Calculated properties

Mg2Al2S3Te2 in P-3m1, trigonal, under biaxial strain of -0.8% in the (0001) plane by rVV10 → lowest optical phonon frequency at Γ (imaginary shown as negative) 31.41 cm⁻¹
PtCuS2 in Pmna, orthorhombic by PET-OMAD-S (machine-learned potential) → lowest optical phonon frequency at Γ (imaginary shown as negative) -33.86 cm⁻¹
ScRh3 in Pm-3m, cubic by DFT (r2SCAN) → lowest optical phonon frequency at Γ (imaginary shown as negative) 152.3 cm⁻¹, λ 0.445, mean free path of electrons at 300 K 6.537 nm
KNaTl2Br4 in P2/m by DFT (r2SCAN) → lowest optical phonon frequency at Γ (imaginary shown as negative) 26.01 cm⁻¹, mean electronic dielectric constant ε_∞ 3.401, direction-averaged n(0) 1.844
NiCoGa2 in P4/mmm, tetragonal by DFT (r2SCAN) → lowest optical phonon frequency at Γ (imaginary shown as negative) 140.8 cm⁻¹
A15 V3Au, (110)-plane biaxial strain: +1.6%, cell clamped out of plane by PET-MAD-S 1.6 (machine-learned potential) → lowest optical phonon frequency at Γ (imaginary shown as negative) 72.40 cm⁻¹
PtS2Cl2 in C2/m, monoclinic, uniaxial ε_[010] = +2.4%, ε_⊥ = 0 by vdW-DF-cx → lowest optical phonon frequency at Γ (imaginary shown as negative) 102.0 cm⁻¹
TiAs in P-6m2, hexagonal, under biaxial strain of -2% in the (0001) plane by DFT-LDA → lowest optical phonon frequency at Γ (imaginary shown as negative) 259.4 cm⁻¹
Ni2Ga in I4/mcm, at 8 GPa by DFT (PBEsol) → lowest optical phonon frequency at Γ (imaginary shown as negative) -29.50 cm⁻¹
ZnAl2Se4 in I-42m, -1% biaxial strain in the (110) plane by HISS → lowest optical phonon frequency at Γ (imaginary shown as negative) 94.64 cm⁻¹
LiN3 in R-3m, rhombohedral by DFT (PBEsol) → lowest optical phonon frequency at Γ (imaginary shown as negative) 112.1 cm⁻¹, mean electronic dielectric constant ε_∞ 2.830, direction-averaged n(0) 1.682, optical anisotropy Δn (n_e − n_o) 0.566
RbCl2F in P4/mmm by DFT-LDA → lowest optical phonon frequency at Γ (imaginary shown as negative) 47.82 cm⁻¹, mean electronic dielectric constant ε_∞ 3.409, direction-averaged n(0) 1.847, optical anisotropy Δn (n_e − n_o) 0.887
C in Fd-3m, -1.2% uniaxial strain along [111] by DFT (r2SCAN) → lowest optical phonon frequency at Γ (imaginary shown as negative) 1326 cm⁻¹, mean κ_lat (T = 300 K) 2431 W m⁻¹ K⁻¹, lattice thermal conductivity perpendicular to the c axis at 300 K 2394 W m⁻¹ K⁻¹, phonon thermal conductivity along the c-axis at 300 K 2506 W m⁻¹ K⁻¹, isotropic average of the lattice thermal conductivity tensor at 300 K in the absence of isotopic disorder 3456 W m⁻¹ K⁻¹; vs expt.: unstrained C (Fd-3m): thermal conductivity 2200 W/(m K) (300 K); unstrained C (diamond, Fd-3m): thermal conductivity 19.5 W/(cm K), or 1950 W/(m K) (300 K), thermal conductivity 2000 W/(m K)
ordered Mg0.5Hg0.5S in P3m1, trigonal by DFT (r2SCAN) → lowest optical phonon frequency at Γ (imaginary shown as negative) 46.04 cm⁻¹, mean κ_lat (T = 300 K) 3.633 W m⁻¹ K⁻¹, lattice thermal conductivity perpendicular to the c axis at 300 K 4.519 W m⁻¹ K⁻¹, phonon thermal conductivity along the c-axis at 300 K 1.862 W m⁻¹ K⁻¹, isotropic average of the lattice thermal conductivity tensor at 300 K in the absence of isotopic disorder 3.692 W m⁻¹ K⁻¹
cubic CaSiO3 perovskite in Pm-3m, cubic, (110)-plane biaxial strain: +4.5%, cell clamped out of plane by rigid-ion Morse (force field) → lowest optical phonon frequency at Γ (imaginary shown as negative) -76.27 cm⁻¹
W5Ru3 in Cmmm, orthorhombic by hybrid DFT (HSE06) → lowest optical phonon frequency at Γ (imaginary shown as negative) 102.8 cm⁻¹